We ran r²SCAN+rVV10 with the RPA's correction on neutral V_H in Sr(OH)2·H2O (Pmc21) and found that its RPA-corrected hydrogen vacancy formation energy is 2.66 eV. When the (0001) surface of CoNb3S6 (P6322) is calculated with r²SCAN+rVV10, the surface formation energy is 0.8 J m⁻². When NaTi4Te8 (R-3m) is calculated with PBEsol+DMFT at 600 K with a fixed double counting, paramagnetic, the energy gap from paramagnetic DMFT is 0.0 eV, the m*/m_DFT from DMFT is 1.25, the linear specific-heat coefficient γ (DMFT, per f.u.) is 25.0 mJ/(mol K²), the max. local √⟨m_z²⟩ (DMFT) is 1.58 μB and the maximum single-axis long-lived local moment of the paramagnetic phase from DMFT is 0.24 μB. When a (111)-oriented surface of MgVO3 (Cmcm) is calculated with DFT (r2SCAN), the surface formation energy is 0.8 J m⁻². When cubic BAs (F-43m) is calculated with r²SCAN+rVV10, the net spin moment is 0.0 μB per atom. When rock-salt calcium polonide is calculated with G0W0@r²SCAN, the computed E_g,dir − E_g (G0W0, no excitonic effects) is 0.15 eV. We ran DFT (r2SCAN) on Na3Sc(BO3)2 (P21/c) and found that its net spin moment is 0.0 μB per atom. We ran DFT (r2SCAN) on thortveitite-type magnesium pyroarsenate and found that its average volume per atom is 12 Å3/atom. When it is measured, the volume is 11.77 Å³/atom (diffraction). We ran DFT (r2SCAN) on Fe3NiP2 (Pmc21) and found that its bulk modulus B is 215 GPa. When FeCo7 (Im-3m) is calculated with DFT (r2SCAN), the ρ_calc is 8.79 g/cm3, the energy relative to competing phases is 4 meV atom⁻¹, the E_coh is 4.77 eV atom⁻¹ and the density of states at the Fermi level is 0.83 per eV per atom. We ran DFT (r2SCAN) on MnCoGa (P3m1) (remark: the magnetic order is undecided) and found that its net spin moment is 0.4 μB per atom. When Ba8SrB6N12 (Pm-3m) is calculated with DFT (r2SCAN), the net spin moment is 0.0 μB per atom. When a (110)-oriented surface of HgCd2Te2S (Cmc21) is calculated with r²SCAN+rVV10, the valence band maximum below the vacuum level is 5.7 eV. When Fe5Co2 (R-3m) is calculated with PBEsol+DMFT at 600 K with a fixed double counting, the magnetic-ion share of the DMFT DOS at the gap edge where that share is smaller (0 if gapless or if a wide band sets the gap) is 0.00 % and the DMFT average long-lived local moment per Fe atom is 2.07 μB. When cobalt borate phosphate (Cm) is calculated with PBEsol+DMFT at 600 K, the magnetic-ion share of the DMFT DOS at the gap edge where that share is smaller (0 if gapless or if a wide band sets the gap) is 88 %. When SrGa2O4 (C2) is calculated with a fit to the RPA's screening (on r²SCAN's bands), the inverse range of the dielectric screening is 1.36 Å⁻¹.